Calculated properties

## trilithium arsenate in Pmn21
r2SCANh results
calculated band-gap energy: 6.3 eV

## rutile-type palladium(II) fluoride in P42/mnm
r²SCAN results
calculated band-gap energy: 1.4 eV

## zircon lutetium orthovanadate
G0W0 with spin-orbit coupling results
calculated band-gap energy: 5.3 eV
experimental value: optical gap = 3.76 eV (at an unstated temperature, by optical absorption, on a single crystal)

## Ho6OsO12 in R-3
r²SCAN results
remark: 4f levels left out
calculated band-gap energy: 0.2 eV